| Crystal | Space group | Case | Functional | Remark | Result | experiment |
|---|---|---|---|---|---|---|
| AlIn$_{2}$PSb$_{2}$ | I$\bar{4}$m2, tetragonal | - | DFT (LDA) | doubtful: the gap is so narrow that the bands may be inverted | harmonic mean of the directional hole effective masses 0.067 m_0 | - |
| RuTa$_{3}$W$_{2}$ | Cmm2, orthorhombic | - | MACE-MPA-0 (machine-learned potential) | - | lowest optical phonon frequency at Γ (imaginary shown as negative) 53.53 cm-1 | - |
| Li5CuO4 | C2/m | -0.5% biaxial strain in the (100) plane | mBJ | - | calculated minimum direct energy gap 2.518 eV | - |
| ordered Sn$_{0.5}$Ge$_{2.5}$C | R3m, rhombohedral | - | DFT (r2SCAN) | - | density of states within about 0.2 eV of the Fermi energy 0.058 states/eV per atom | - |
| Co$_{5}$Mo | Cmmm, orthorhombic | in the MoPd$_{5}$ lattice | DFT (PBEsol) | doubtful | lowest optical phonon frequency at Γ (imaginary shown as negative) -81.39 cm-1 | - |
| AsCaNZn | P4/nmm, tetragonal | in the CaNiAsN lattice | BEEF-vdW | - | density of states within about 0.2 eV of the Fermi energy 0.215 states/eV per atom | - |
| Li$_{2}$Se$_{2}$SnTe$_{2}$Zn | C2, monoclinic | - | B3PW91 | - | calculated energy band gap 1.99 eV | - |
| CGeSi | P3m1, trigonal | at 12 GPa | DFT (r2SCAN) | - | lattice parameter a 3.244 Å; c 8.532 Å; ρ 4.814 g cm⁻³; mean distance to the closest neighbouring atom 1.921 Å; minimum first-shell coordination distance d$_{min}$ of Ge 1.933 Å; maximum first-shell Ge–neighbour separation r$_{max}$ 1.983 Å | - |
| AgLaTe$_{2}$ | R$\bar{3}$m, rhombohedral | - | optB88-vdW | - | stiffness matrix element C13 39.56 GPa; stiffness matrix element C33 61.56 GPa; stiffness matrix element C44 12.40 GPa; VRH Poisson's ratio 0.377; v$_{L}$ (polycrystal) 3.201 km s⁻¹; aggregate shear-wave velocity V$_{S}$ 1.422 km s⁻¹ | - |
| Cl$_{6}$CsHgIn | P312, trigonal | - | DFT (PBEsol) | - | lowest optical phonon frequency at Γ (imaginary shown as negative) 35.63 cm-1; average high-frequency dielectric constant 2.961; long-wavelength index of refraction (isotropic average) 1.721; double refraction (n$_{e}$ − n$_{o}$) -0.151 | - |
| LaNiZr$_{2}$ | P4/mmm, tetragonal | - | HISS+SOC | - | calculated energy band gap 0.00 eV | - |
| CuSc2ZrO | P4/mmm | - | hybrid DFT (HSE06) | - | calculated energy band gap 0.00 eV | - |
| AgAlO2 | Pna21 | +2.4% shear strain between [001] and [010] | r2SCAN+D4 | - | average high-frequency dielectric constant 3.857; long-wavelength index of refraction (isotropic average) 1.964 | - |
| TaMoSiC3 | P3m1 | - | hybrid DFT (HSE06) | - | formation enthalpy 0.22 eV atom⁻¹ | - |
| CrPt$_{10}$W | I4/mmm, tetragonal | - | MACE-MPA-0 (machine-learned potential) | - | cell volume per atom 15.4 Å^3/atom | - |
| AgNiSn | I4/mmm, tetragonal | - | DFT (PBEsol) | - | lowest optical phonon frequency at Γ (imaginary shown as negative) 73.66 cm-1 | - |
| Fr$_{2}$I$_{2}$K$_{2}$O | I4/mmm, tetragonal | - | hybrid DFT (HSE06) | - | calculated energy band gap 2.33 eV | - |
| BaCu$_{2}$Si | Pmmn, orthorhombic | - | SevenNet-l3i5 (machine-learned potential) | - | K$_{0}$ 53 GPa | - |
| InPd$_{7}$ | Fm$\bar{3}$m, cubic | - | vdW-DF-C09 | - | cell volume per atom 15.2 Å^3/atom | - |
| AlCo$_{4}$Si$_{3}$ | Im$\bar{3}$m, cubic | - | DFT (r2SCAN) | - | density of states within about 0.4 eV of the Fermi energy 0.158 states/eV per atom; spin polarization near E$_{F}$ 48.49 %; highest Γ-point phonon frequency of the simulation cell 416.4 cm-1; largest local magnetic moment (spin contribution) 0.882 Bohr magnetons; enthalpy of mixing ΔH$_{mix}$ from the Pm$\bar{3}$m end members CoSi and CoAl -76.31 meV per atom | - |
| Cl$_{2}$O$_{2}$Sr$_{2}$Zn | I4/mmm, tetragonal | - | DFT (PBEsol) | - | Debye temperature from elastic constants 350.9 K | - |
| LiPtSnY | F$\bar{4}$3m, cubic | - | r2SCAN-L | - | cell volume per atom 18.9 Å^3/atom | - |
| B2 LuZn | Pm$\bar{3}$m, cubic | - | BLYP | - | cell volume per atom 21.4 Å^3/atom | volume 21.27 Å³/atom (diffraction) |
| Al$_{2}$B$_{6}$Ga | R$\bar{3}$m, rhombohedral | - | r2SCAN+rVV10 | - | cell volume per atom 8.8 Å^3/atom | - |